Simulation summary

CoNiCuIn (Pmmm)
functional: PBEsol+DMFT
calculated energy gap: 0.0 eV

Nb2VAu9 (P-3m1)
functional: LDA
calculated energy gap: 0.0 eV

HgSnSe (Cmme), at p = 3 GPa
functional: r2SCAN
longest Hg–X distance (X = first-shell neighbor): 3.434 Å
volumetric change: -8.211 %

Ba2Ga3Sn (Pmm2)
functional: PBEsol
a-axis lattice constant: 4.479 Å
b-axis lattice constant: 5.047 Å
lattice constant c: 7.766 Å
mass density: 5.700 g/cm3
⟨d_NN⟩: 2.872 Å

Hf4N2AsTe (P-6m2), on the lattice of Hf4C2AsTe
functional: PBEsol
density of states N(E) averaged over approximately E_F ± 0.2 eV: 0.391 states/eV per atom

Ba3GeS5 (P-43m)
functional: r2SCAN+D3(BJ)
electron effective mass: 0.66 mₑ

In2Al3P4As (R3m)
functional: LDA
reciprocal of the direction-averaged inverse hole effective mass: 0.244 mₑ

MgB2O4 (C2/c)
functional: SevenNet-l3i5 (machine-learned potential)
remark: without LO-TO splitting
ω_max(Γ): 1076 cm^-1

B2 MnPd (Pm-3m), +2% biaxial strain in (110), no Poisson relaxation
functional: PBEsol
remark: not the ground state
lowest zone-center optical phonon frequency (negative if imaginary): 183.7 cm^-1

Ca6S5Se (C2/m)
functional: PBEsol
shear sound speed (polycrystalline): 3.736 km/s
Debye temperature from elastic constants: 434.0 K

Hf2PdGa (Fm-3m)
functional: HSE06
remark: doubtful
Fermi velocity averaged over the Fermi surface: 2.836 10⁵ m/s

Sc2In2N (R-3m)
functional: MACE-MPA-0 (machine-learned potential)
remark: without LO-TO splitting
ω_max(Γ): 413 cm^-1

tetragonal rutile SnO2, (100) plane strained biaxially by +2%
functional: PET-OMAD-S+D3(BJ) (machine-learned potential)
lowest zone-center optical phonon frequency (negative if imaginary): 142.0 cm^-1

CaSnN2 (I-42d)
functional: PET-OMAD-S (machine-learned potential)
remark: doubtful: the cell is unstable against strain in DFT
elastic constant C44: 62.25 GPa
ν_VRH: 0.285
polycrystalline longitudinal sound velocity: 5.614 km/s
shear sound speed (polycrystalline): 3.077 km/s
Debye temperature from elastic constants: 410.1 K

ZnCd3O4 (Pm-3m)
functional: HSEsol
calculated energy gap: 0.8 eV
expt.: ZnCd3O4 (alloy, Fm-3m): optical gap = 2.8 eV

VWRuC (P-6m2)
functional: SevenNet-l3i5 (machine-learned potential)
formation energy: -0.2 eV atom⁻¹

TaRhCo4 (F-43m)
functional: PBEsol
elastic constant C44: 103.8 GPa
maximum spin magnetic moment on a single atom: 1.352 Bohr magnetons
ν_VRH: 0.319
polycrystalline longitudinal sound velocity: 5.634 km/s
shear sound speed (polycrystalline): 2.903 km/s
Debye temperature from elastic constants: 423.8 K

Sc3C (R-3c), lattice parameters set to Sc3O values
functional: r2SCAN
density of states N(E) averaged over approximately E_F ± 0.2 eV: 1.256 states/eV per atom

ZrS3 (P21/m), uniaxial strain ∥ [010]: +1.5%
functional: rVV10
remark: without LO-TO splitting
ω_max(Γ): 500 cm^-1
expt.: unstrained ZrS3 (P21/m): highest zone-centre phonon = 525 cm⁻¹ (Raman)

Pb5Ge2Si3 (Imm2)
functional: LDA
density of states N(E) averaged over approximately E_F ± 0.2 eV: 0.390 states/eV per atom

MnAu2Ga (Fm-3m)
functional: HSE06
remark: without LO-TO splitting
ω_max(Γ): 170 cm^-1

Ta2MoN3 (R32), +2% axial strain along [0001] at fixed cross-section
functional: HISS
lowest zone-center optical phonon frequency (negative if imaginary): 165.9 cm^-1

RbCrS2 (R3m), (10-10) plane strained biaxially by +2%
functional: HSE06
calculated energy gap: 2.3 eV

Li2TlAsO4 (I-42m)
functional: MVS
electron effective mass: 0.70 mₑ

VRu2Si (Fm-3m), at 7.5 GPa
functional: HISS
remark: not the ground state
atomic volume: 12 Å³/atom

Sr2Sn4Te5S (C2/m)
functional: LDA
atomic volume: 31 Å³/atom

MgSnO3 (P21/m), +1.5% biaxial strain in the (001) plane
functional: SOGGA11-X
calculated direct band gap: 5.376 eV

BeAlGaTe3Se (P1)
functional: PBEsol
remark: doubtful
orientationally averaged electronic relative permittivity ε_r,∞: 9.123
orientationally averaged refractive index in the long-wavelength limit: 3.020

InAl5As4P2 (P3m1)
functional: LAK
electron effective mass: 0.40 mₑ

Cu2ThBr6 (P-31m)
functional: SCAN
remark: doubtful: it includes the strain energy of another functional's geometry
formation energy: -1.3 eV atom⁻¹

ZrTi3N2 (Imma)
functional: r2SCAN
atomic volume: 13 Å³/atom

Sn2GeS3Se3 (P3m1)
functional: rVV10
lowest zone-center optical phonon frequency (negative if imaginary): 20.02 cm^-1